DFT-PBE run on monoclinic Pt3NiGeSi3 (Pm, No. 6), (001) biaxial strain, ε = +0.8% finished: electronic density of states near the Fermi level (within about 0.2 eV) = 0.287 states/eV per atom, E_strained − E_unstrained = 1.279 meV per atom, average in-plane stress (σxx + σyy)/2 (tensile > 0) = 1.808 GPa
DFT-PBE run on Cs (P63/mmc) finished: electronic density of states near the Fermi level (within about 0.2 eV) = 1.251 states/eV per atom, ⟨vF⟩ = 5.292 10⁵ m/s
revPBE run on TaNbO4 (Cmmm) finished: electronic density of states near the Fermi level (within about 0.2 eV) = 0.498 states/eV per atom
DFT-PBE run on MnRh3B2C2 (P-6m2), -1.2% uniaxial strain along [0001] finished: electronic density of states near the Fermi level (within about 0.2 eV) = 0.282 states/eV per atom
DFT (LDA) run on rhombohedral HfWC2 (R-3m, No. 166) finished: electronic density of states near the Fermi level (within about 0.2 eV) = 0.275 states/eV per atom, ⟨vF⟩ = 6.212 10⁵ m/s
DFT-PBE run on monoclinic PtPd2NiSi4 (Pm, No. 6), (001) biaxial strain, ε = +1.5% finished: electronic density of states near the Fermi level (within about 0.2 eV) = 0.256 states/eV per atom
DFT-PBE run on Zr2TaNb2N5 (R3m), -0.75% biaxial strain in the (0001) plane finished: electronic density of states near the Fermi level (within about 0.2 eV) = 0.408 states/eV per atom
DFT-PBEsol run on rhombohedral VHfCN (R3m, No. 160), +2% axial strain in the [1-100] direction finished: electronic density of states near the Fermi level (within about 0.2 eV) = 0.457 states/eV per atom, ⟨vF⟩ = 3.972 10⁵ m/s, E_strained − E_unstrained = 5.499 meV per atom, axial stress under uniaxial loading (tensile positive) = 8.717 GPa
BLYP run on orthorhombic WTiSi2 (Pmc21, No. 26) finished: electronic density of states near the Fermi level (within about 0.2 eV) = 0.722 states/eV per atom
DFT-PBEsol run on β-FeB (Pnma), -1.6% biaxial strain in the (001) plane finished: electronic density of states near the Fermi level (within about 0.2 eV) = 0.785 states/eV per atom, spin polarization P close to the Fermi level = -75.65 %, max. atomic spin moment ms = 1.160 Bohr magnetons, E_strained − E_unstrained = 7.094 meV per atom, average in-plane stress (σxx + σyy)/2 (tensile > 0) = -8.839 GPa; vs measured: unstrained FeB (Pnma): ordered moment = 1.1 μB (for Fe, 4 K, magnetisation)
DFT (r2SCAN) run on orthorhombic PtGe4 (Ccce, No. 68) finished: electronic density of states near the Fermi level (within about 0.2 eV) = 0.184 states/eV per atom
r2SCAN+rVV10 run on MoSeTe, atomically thin sheet, isotropic in-plane strain of +4.5% (remark: doubtful) finished: electronic density of states near the Fermi level (within about 0.2 eV) = 0.215 states/eV per atom
DFT (LDA) run on orthorhombic FeNiB2 (Amm2, No. 38), (001) biaxial strain, ε = +1% finished: electronic density of states near the Fermi level (within about 0.2 eV) = 0.445 states/eV per atom, ⟨vF⟩ = 3.102 10⁵ m/s, spin polarization P close to the Fermi level = 6.72 %, max. atomic spin moment ms = 1.097 Bohr magnetons
DFT (r2SCAN) run on orthorhombic Ta2CSi (Pmmn, No. 59) finished: electronic density of states near the Fermi level (within about 0.2 eV) = 0.469 states/eV per atom
revPBE run on tetragonal MnFeCo6 (P4/mmm, No. 123) finished: electronic density of states near the Fermi level (within about 0.2 eV) = 1.356 states/eV per atom, spin polarization P close to the Fermi level = -23.10 %, max. atomic spin moment ms = 2.609 Bohr magnetons
WC run on LiCuPbN2 (P-4m2), at 12 GPa (remark: doubtful) finished: electronic density of states near the Fermi level (within about 0.2 eV) = 0.117 states/eV per atom
DFT-PBEsol run on Nb finished: electronic density of states near the Fermi level (within about 0.2 eV) = 1.475 states/eV per atom, ⟨vF⟩ = 5.752 10⁵ m/s
DFT-PBE run on face-centered cubic Li finished: electronic density of states near the Fermi level (within about 0.2 eV) = 0.499 states/eV per atom, ⟨vF⟩ = 7.899 10⁵ m/s, free-carrier plasma energy averaged over all directions = 6.644 eV, ρ0λ averaged over transport directions = 9.363 10⁻¹⁶ Ω m²; vs measured: Li (Im-3m): plasma energy = 6.4 eV (by fitting optical data)
DFT (LDA) run on tetragonal Ba2HfReO6 (P4/mmm, No. 123) finished: electronic density of states near the Fermi level (within about 0.2 eV) = 0.238 states/eV per atom
DFT-PBE run on CoPd (R-3m), +1.5% biaxial strain in the (10-10) plane finished: electronic density of states near the Fermi level (within about 0.2 eV) = 1.206 states/eV per atom, ⟨vF⟩ = 3.324 10⁵ m/s, spin polarization P close to the Fermi level = -75.64 %, max. atomic spin moment ms = 1.947 Bohr magnetons, E_strained − E_unstrained = 5.642 meV per atom, average in-plane stress (σxx + σyy)/2 (tensile > 0) = 4.330 GPa; vs measured: unstrained CoPd (alloy, Fm-3m): ordered moment = 2 μB (for Co, neutron diffuse scattering)
RPBE run on rutile-type IrO2 finished: electronic density of states near the Fermi level (within about 0.2 eV) = 0.519 states/eV per atom
DFT (r2SCAN) run on tetragonal Ti2Ag (I4/mmm, No. 139), +3% axial strain in the [110] direction finished: electronic density of states near the Fermi level (within about 0.2 eV) = 0.527 states/eV per atom, ⟨vF⟩ = 3.955 10⁵ m/s, E_strained − E_unstrained = 3.009 meV per atom, axial stress under uniaxial loading (tensile positive) = 2.079 GPa
r2SCAN+rVV10 run on GePbC2 (R3m) finished: electronic density of states near the Fermi level (within about 0.2 eV) = 0.338 states/eV per atom, ⟨vF⟩ = 5.021 10⁵ m/s
DFT-PBEsol run on hexagonal SiC (P63/mmc, No. 194) finished: electronic density of states near the Fermi level (within about 0.2 eV) = 0.113 states/eV per atom, total-energy difference E − E_R3m = 707.9 meV per atom
TPSS run on rhombohedral VCr2N3 (R32, No. 155) finished: electronic density of states near the Fermi level (within about 0.2 eV) = 0.714 states/eV per atom
DFT-PBEsol run on trigonal TaNbCN (P3m1, No. 156), (0001) biaxial strain, ε = +2.4% finished: electronic density of states near the Fermi level (within about 0.2 eV) = 0.452 states/eV per atom, ⟨vF⟩ = 4.598 10⁵ m/s, E_strained − E_unstrained = 25.03 meV per atom, average in-plane stress (σxx + σyy)/2 (tensile > 0) = 15.21 GPa
LDA (VWN) run on rhombohedral Sr2N (R-3m, No. 166) finished: electronic density of states near the Fermi level (within about 0.2 eV) = 0.325 states/eV per atom, ⟨vF⟩ = 4.619 10⁵ m/s
r2SCAN+rVV10 run on tetragonal Fe2PtPd (I4/mmm, No. 139) finished: electronic density of states near the Fermi level (within about 0.2 eV) = 0.601 states/eV per atom, ⟨vF⟩ = 4.677 10⁵ m/s, spin polarization P close to the Fermi level = -57.84 %, max. atomic spin moment ms = 3.252 Bohr magnetons
DFT-PBE run on hexagonal VMoN2 (P-6m2, No. 187), (0001) biaxial strain, ε = +1% finished: electronic density of states near the Fermi level (within about 0.2 eV) = 0.575 states/eV per atom, E_strained − E_unstrained = 3.622 meV per atom, average in-plane stress (σxx + σyy)/2 (tensile > 0) = 6.329 GPa
DFT (LDA) run on rhombohedral HfMoCN (R3m, No. 160) finished: electronic density of states near the Fermi level (within about 0.2 eV) = 0.391 states/eV per atom, ⟨vF⟩ = 5.194 10⁵ m/s
DFT (LDA) run on tetragonal SnGa2Te4 (I-4m2, No. 119), under 4 GPa finished: electronic density of states near the Fermi level (within about 0.2 eV) = 0.457 states/eV per atom
DFT-PBEsol run on tetragonal MnFeNi6 (P4/mmm, No. 123), (001) biaxial strain, ε = +0.5% finished: electronic density of states near the Fermi level (within about 0.2 eV) = 0.781 states/eV per atom, spin polarization P close to the Fermi level = -30.78 %, max. atomic spin moment ms = 3.245 Bohr magnetons, E_strained − E_unstrained = 0.430 meV per atom, average in-plane stress (σxx + σyy)/2 (tensile > 0) = 1.363 GPa